DFT results

Sc2PCl2I, Br substituting for I in a sheet, 1 in 4
functional: RPBE
electron affinity: 3.6 eV

Ti2CSn MAX phase
functional: r2SCAN
theoretical band-gap energy: 0.0 eV

ordered MgS0.8Te0.2 [R-3m]
functional: MACE-MPA-0 (machine-learned potential)
average volume per atom: 19 Å³ per atom

Ca8SCl15 [Cm], dopants far apart
functional: LDA
total magnetic moment per cell: 2 μB
maximum local spin moment: 0.839 μB

LiAgTe [F-43m]
functional: PBEsol
average volume per atom: 23 Å³ per atom

ZrAsBr [P3m1], 2D sheet, 2 ML
functional: optB88-vdW
remark: doubtful
effective mass of electrons: 1.80 m_0

SrPbF4 [R-3m]
functional: PBEsol
Θ_D (elastic): 281.7 K

Nb3B4 [Immm], Cr substitutional on Nb (12-fold site), 16.7% Cr doping, -2% biaxial strain in the (001) plane
functional: PBE
density of states N(E) averaged over approximately E_F ± 0.4 eV: 0.358 states/eV per atom
spin polarisation near the Fermi level: 6.34 %
total magnetic moment per cell: 1.024 μB
maximum local spin moment: 1.008 μB

Ca10ZnCdO12 [C2/m]
functional: revPBE+D3(BJ)
average volume per atom: 13 Å³ per atom

Li2Ga [Cmcm], Zn substitutional on Ga, sublattice concentration 1/12
functional: PBEsol
density of states N(E) averaged over approximately E_F ± 0.4 eV: 0.261 states/eV per atom

monoclinic BaBiO3 [C2/m]
functional: optB88-vdW
density of states N(E) averaged over approximately E_F ± 0.4 eV: 0.055 states/eV per atom

Pd2Zn [Pnma]
functional: PBE
unit cell dimension a: 5.404 Å
lattice parameter b: 4.194 Å
length of lattice vector c: 7.846 Å
ρ: 10.39 g/cm³
mean distance to the closest neighbouring atom: 2.604 Å
min. internuclear distance: 2.598 Å
experiment: a = 5.35, b = 4.14, c = 7.65 Å (on the paper's own axes)

TaNbP2 [Imm2]
functional: r2SCAN
unit cell dimension a: 3.324 Å
lattice parameter b: 3.336 Å
length of lattice vector c: 11.43 Å

PdAu2 [I4/mmm], (0 0 1) facet, t_film = 11.8 Å
functional: LDA
WF: 5.7 eV

matlockite-type SrFBr, (1 0 0) facet, t_film = 10.4 Å
functional: PET-OMat-S (machine-learned potential)
surface energy σ: 0.4 J/m^2

Ta3Al2SiC5 [P1]
functional: RPBE
ΔE_f: 0.0 eV/atom

Sn2GeTe5Se, sheet
functional: MACE-MPA-0 (machine-learned potential)
mixing energy relative to isostructural Sn2GeSe6 and Sn2GeTe6 sheets: 9.723 meV atom⁻¹

MoCrC2 [P-3m1], (10-10) facet, t_film = 9.7 Å
functional: PBE+D2
remark: doubtful: it includes the strain energy of another functional's geometry
surface energy σ: 2.9 J/m^2

WMoS2Se2 [P-6m2], Sb substituting for W, 1 in 4
functional: r2SCAN+rVV10
remark: doubtful: it includes the strain energy of another functional's geometry
substitution energy E_sub: 4.8 eV

WAl12 [Im-3], (0 0 1) facet, t_film = 7.5 Å
functional: PBEsol
surface energy σ: 1.3 J/m^2

Ni3Al4 [C2/m], (001) surface, 6.2 Å film
functional: RPBE
theoretical band-gap energy: 0.0 eV

AlBN2 [P3m1], (11-20) facet, t_film = 10.0 Å
functional: HSE06@PBE
ionisation energy: 5.9 eV

Mg2Pb2SSe3 [P1], neutral S vacancy defect (next to 3 Mg and 3 Pb), 32-atom supercell, referenced to the pure elements
functional: PET-OMat-S (machine-learned potential)
E_form: 2.5 eV

TaNbWP3 [P3m1]
functional: PBE
density of states N(E) averaged over approximately E_F ± 0.4 eV: 0.343 states/eV per atom

LiCrRu2 [Fm-3m], (1 1 0) facet, t_film = 10.3 Å
functional: PBEsol
remark: doubtful
theoretical band-gap energy: 0.0 eV

Mg3Cu5 [Amm2], (0 1 0) facet, t_film = 17.9 Å
functional: PBE
remark: doubtful: the k-mesh, or the interpolation on it, may be too coarse
density of states N(E) averaged over approximately E_F ± 0.2 eV: 0.345 states/eV per atom

TaNb3AsP3 [Pmm2], neutral Nb vacancy (next to 4 As and 2 P), 32-atom cell
functional: r2SCAN+SOC
density of states N(E) averaged over approximately E_F ± 0.4 eV: 0.387 states/eV per atom

Li7Pb2 [Cmmm]
functional: r2SCAN+rVV10
density of states N(E) averaged over approximately E_F ± 0.4 eV: 0.172 states/eV per atom

NbWAl6 [Cmmm]
functional: PBEsol
remark: doubtful
density of states N(E) averaged over approximately E_F ± 0.4 eV: 0.346 states/eV per atom

Sn [Ia-3]
functional: r2SCAN
average volume per atom: 32 Å³ per atom
experiment: Sn (I41/amd): volume 27.06 Å³/atom (298 K, diffraction)

L10 FeNi, (1 1 0) facet, t_film = 8.7 Å
functional: PBEsol
surface energy σ: 2.8 J/m^2

ordered FeSe0.5Te0.5 [Pmmn], (1 0 0) facet, t_film = 7.8 Å
functional: vdW-DF-cx
density of states N(E) averaged over approximately E_F ± 0.2 eV: 1.230 states/eV per atom
spin polarisation near the Fermi level: -35.26 %
maximum local spin moment: 1.413 μB